Computed values

sillenite-type Bi12SiO20 by revPBE+D3 => ΔHf -1.37 eV atom⁻¹
B2 RuAl (No. 221) by r²SCAN => ΔHf -0.71 eV atom⁻¹; vs experimental value: formation enthalpy = -120 kJ/mol
Ni4B3 (No. 62) by r²SCAN+D4 => ΔHf -0.31 eV atom⁻¹; vs experimental value: formation enthalpy = -179.1 kJ/mol (orthorhombic, 298 K)
zircon TbVO4 by optB88-vdW => ΔHf -3.30 eV atom⁻¹
NaB3O5 (No. 14) by PET-MAD (a learned potential that was trained on r²SCAN), at its own relaxed structure and not DFT's => ΔHf -2.57 eV atom⁻¹; vs experimental value: formation enthalpy = -2299.1 kJ/mol (monoclinic, 298 K)
RbSb (P212121) by r²SCAN, corrected for spin-orbit coupling => ΔHf -0.58 eV atom⁻¹; vs experimental value: formation enthalpy = -100 kJ/mol (298.15 K, National Bureau of Standards selected value)
Ag2MoI4O14 (No. 15) by GGA-PBE => ΔHf -0.56 eV atom⁻¹
rock-salt ScN by PET-MAD (a learned potential that was trained on r²SCAN), at its own relaxed structure and not DFT's => ΔHf -2.20 eV atom⁻¹; vs experimental value: formation enthalpy = -284.5 kJ/mol (single crystal, 298 K)
B6P (No. 166) by r²SCAN => ΔHf -0.33 eV atom⁻¹; vs experimental value: formation enthalpy = -0.19204 eV/atom (298 K, from white phosphorus; uncertainty up to 25 kcal/mol; assumed Debye temperature used, vapour equilibrium)
zircon-type YCrO4 by r²SCAN => ΔHf -2.84 eV atom⁻¹
aeschynite-type CaTa2O6 by BLYP => ΔHf -3.19 eV atom⁻¹
Sc5Pb3 (P63/mcm) by LDA => ΔHf -0.58 eV atom⁻¹; vs experimental value: formation enthalpy = -490.4 kJ/mol, or -0.6353 eV/atom (high-temperature direct synthesis calorimetry)